Computed values

r2SCAN predicts that As2Ba2OPb2 (I4/mmm) (on the lattice of Ba2Ca2As2O) (remark: without LO-TO splitting) has a top optical phonon of 176 cm⁻¹.

PET-OMAD-S (machine-learned potential) gives Ga2Sb (P63/mmc) (+2.4% uniaxial strain along [0001]) a volume of 21.6 Å³ per atom.

As measured, AuSn (P63/mmc) has a formation enthalpy of -30.5 kJ/mol, or -0.158 eV per atom (at 273 K, by metal solution calorimetry). HSE06 predicts that delta-AuSn (P63/mmc) (remark: doubtful: it includes the strain energy of another functional's geometry) has an energy of formation of -0.13 eV per atom.

PET-OMAD-S (machine-learned potential) gives Sc2Se3 (P21/m) (remark: without LO-TO splitting) a top optical phonon of 307 cm⁻¹.